Calculated properties

Co3NiAg2Al15 (Cm) by SOGGA11 (remark: doubtful: it includes the strain energy of another functional's geometry) -> formation energy per atom -0.13 eV per atom
tetragonal Ba2As (I4/mmm, No. 139), (100) surface, d_slab = 7.4 Å by DFT-HSE06 -> DOS near E_F (about ±0.2 eV) 0.492 states/eV per atom
tetragonal ordered Ga0.2Al0.8As (I-4m2, No. 119), (100) surface, d_slab = 8.0 Å by DFT (LDA) -> electron affinity χ 4.41 eV
Pd7Au (Fm-3m), Ni substituting for Pd (next to 2 Au and 10 Pd), 1 in 28 by rev-vdW-DF2 (remark: doubtful) -> total magnetization of the cell 5.402 μ_B
rhombohedral Al3CuNiPt3 (R3, No. 146), Pd at the Ni position, 1 in every 4 substituted by DFT-PBEsol -> energy of substitution -0.66 eV
tetragonal CoIrLaSi2 (I-4m2, No. 119), neutral antisite Si on the Co sublattice, pure-element reservoirs, 25-atom supercell by DFT-HSE06 (remark: doubtful: it includes the strain energy of another functional's geometry) -> formation enthalpy 1.21 eV
hexagonal Pd4V3 (P6/mmm, No. 191), neutral antisite vanadium on the Pd sublattice (14-fold site), 28-atom supercell by HSE12 -> DOS near E_F (about ±0.4 eV) 0.580 states/eV per atom
tetragonal AlHg2CuS4 (I-4, No. 82), Bi at the Hg position (site 2 of 2), 1 in every 10 substituted by DFT-PBEsol -> calculated largest spacing between adjacent energy levels near the Fermi level 0.558 eV, calculated electronic gap between occupied and empty levels 0.000 eV
trigonal GeBi4Se7 (P-3m1, No. 164), Zn at the Bi position (site 2 of 2), 1 in every 12 substituted by DFT-HSE06 (remark: doubtful: it includes the strain energy of another functional's geometry) -> energy of substitution 0.58 eV
VOF (P41212), (100) surface, 9.2 Å film by DFT-HSE06 -> net magnetic moment μ 0.67 μB per atom
hexagonal ordered Hf0.75Zr0.25N (P-6m2, No. 187) by DFT-r2SCAN -> DOS near E_F (about ±0.4 eV) 0.233 states/eV per atom
monoclinic Rh3MgB (C2, No. 5), Zn at the Mg position, 1 in every 6 substituted by optB86b-vdW -> DOS near E_F (about ±0.4 eV) 0.658 states/eV per atom
monoclinic MoTa6C7 (C2/m, No. 12), neutral Ta vacancy defect (site 1 of 3), 42-atom supercell by revTPSS -> DOS near E_F (about ±0.4 eV) 0.294 states/eV per atom
6H-carborundum (P63mc, No. 186), F at the C position (site 1 of 3), 1 in every 24 substituted by DFT-r2SCAN -> lattice parameter a 3.092 Å, c lattice constant 15.22 Å, relative variation of the volume per atom 1.657 %
orthorhombic Zr4N (Cmce, No. 64) by DFT-PBEsol -> lowest ω_opt(Γ) (< 0 if imaginary) 65.62 cm⁻¹
MnC2O6 (R-3), sheet, 4 layers by DFT-r2SCAN -> net magnetic moment μ 0.33 μB per atom
monoclinic lead(II) selenate (PbSeO4) (P21/c, No. 14), (001) surface, d_slab = 3.5 Å by DFT-HSE06 -> calculated minimum vertical band gap 5.566 eV; vs experiment: bulk PbSeO4 (P21/c): band gap 4.3 eV (powder, diffuse reflectance)
orthorhombic BaHOBr (Pnma, No. 62), (010) surface, d_slab = 6.5 Å by DFT (LDA) -> electron affinity χ 2.00 eV
orthorhombic Zn5Rh5Sr2 (Pmmm, No. 47), neutral B at an interstitial site, 24-atom supercell by r2SCAN+D3(BJ)-ATM+SOC -> DOS near E_F (about ±0.4 eV) 0.495 states/eV per atom
BaAg2Zn2 (I4/mmm) by DFT-r2SCAN -> DOS near E_F (about ±0.2 eV) 0.438 states/eV per atom
tetragonal FeVTi2 (P4/mmm, No. 123), Mn at the vanadium position, 1 in every 8 substituted by DFT-r2SCAN -> energy of substitution -0.57 eV
Pt2Pd7 (P-62m), (10-10) surface, 13.1 Å film by DFT-HSE06 -> workfunction 5.53 eV
rhombohedral ordered MgGa0.5Al1.5O4 (R3m, No. 160) by DFT-HSE06 -> median optical transition energy E_med 14.41 eV
monoclinic ordered Rb1.5K0.5ZnSn (Pm, No. 6), Cs at the Rb position (site 3 of 3), 1 in every 12 substituted by DFT-r2SCAN -> energy of substitution -0.03 eV